{"formula": "trigonal C2V3Mo", "sg": "P-3m1, No. 164", "xc": "PET-OMat-S (machine-learned potential)", "bulk elastic modulus [GPa]": 216}
{"formula": "cubic Rb2PoCl6", "sg": "Fm-3m, No. 225", "xc": "DFT-LDA", "bulk elastic modulus [GPa]": 24}
{"formula": "EuAgTeF", "sg": "P4/nmm", "xc": "r²SCAN", "bulk elastic modulus [GPa]": 53}
{"formula": "rhombohedral hafnium indium nitride Hf2InN", "sg": "R-3m, No. 166", "xc": "HSE", "bulk elastic modulus [GPa]": 152}
{"formula": "Sc2AuIn", "sg": "P4/mmm", "xc": "HISS", "bulk elastic modulus [GPa]": 91}
{"formula": "cubic Mg-Y-Pd compound MgYPd4", "sg": "F-43m, No. 216", "xc": "HSE", "bulk elastic modulus [GPa]": 124}
{"formula": "orthorhombic cesium copper selenide CsCuSe", "sg": "Cmcm, No. 63", "xc": "PBE0+SOC", "bulk elastic modulus [GPa]": 14}
{"formula": "hexagonal hafnium selenide HfSe", "sg": "P-6m2, No. 187", "xc": "r²SCAN", "bulk elastic modulus [GPa]": 139}
{"formula": "cubic hafnium titanium nitride Hf3TiN", "sg": "Pm-3m, No. 221", "xc": "SevenNet-0 (machine-learned potential)", "bulk elastic modulus [GPa]": 174}
{"formula": "ScInAl2N4", "sg": "C2/m", "xc": "PET-OMat-S (machine-learned potential)", "bulk elastic modulus [GPa]": 199}
{"formula": "triclinic Cd5STe3Se", "sg": "P1, No. 1", "xc": "Stillinger-Weber (force field)", "bulk elastic modulus [GPa]": 47}
{"formula": "tetragonal cadmium tin telluride CdSn4Te5", "sg": "I4/mmm, No. 139", "xc": "PET-OMat-S (machine-learned potential)", "bulk elastic modulus [GPa]": 40}
{"formula": "orthorhombic rubidium lithium antimonide RbLi2Sb", "sg": "Amm2, No. 38", "xc": "SevenNet-0 (machine-learned potential)", "bulk elastic modulus [GPa]": 20}
{"formula": "tetragonal lithium indium aluminum sulfide Li3InAl2S6", "sg": "I-4, No. 82", "xc": "PET-MAD-S 1.6 (machine-learned potential)", "bulk elastic modulus [GPa]": 45}
{"formula": "Pt2Si", "sg": "Fm-3m", "xc": "PET-OMAD-S (machine-learned potential)", "bulk elastic modulus [GPa]": 222}
{"formula": "V3Zn", "sg": "Cmmm", "xc": "HSE", "bulk elastic modulus [GPa]": 173}
{"formula": "triclinic HgGaAlTe3Se", "sg": "P1, No. 1", "xc": "PET-OMAD-S+D3(BJ) (machine-learned potential)", "bulk elastic modulus [GPa]": 36}
{"formula": "tetragonal Zr-Co compound Zr2Co", "sg": "I4/mmm, No. 139", "xc": "N12", "bulk elastic modulus [GPa]": 126, "expt.": "Zr2Co (tetragonal CuAl2-type, I4/mcm): bulk modulus = 100 GPa (303 K, high-pressure synchrotron XRD)"}
{"formula": "monoclinic lithium bismuth fluoride Li5BiF8", "sg": "C2/m, No. 12", "xc": "GGA-PBEsol", "remark": "doubtful: it relaxed to a cell whose proportions differ from the given one's by over 8%", "bulk elastic modulus [GPa]": 48}
{"formula": "monoclinic BaOBr", "sg": "C2/m, No. 12", "xc": "rVV10", "bulk elastic modulus [GPa]": 30}
{"formula": "trigonal iron gallium germanide Fe2Ga2Ge", "sg": "P-3m1, No. 164", "xc": "HSE", "remark": "not the ground state", "bulk elastic modulus [GPa]": 82}
{"formula": "trigonal cadmium tin sulfide Cd2SnS3", "sg": "P-3m1, No. 164", "xc": "PET-OMAD-S (machine-learned potential)", "bulk elastic modulus [GPa]": 70}
{"formula": "trigonal lithium scandium telluride LiScTe2", "sg": "P3m1, No. 156", "xc": "PET-OMat-S (machine-learned potential)", "bulk elastic modulus [GPa]": 32}
{"formula": "triclinic CsRb2K3TeS2Se3", "sg": "P1, No. 1", "xc": "PET-MAD-S 1.6 (machine-learned potential)", "bulk elastic modulus [GPa]": 15}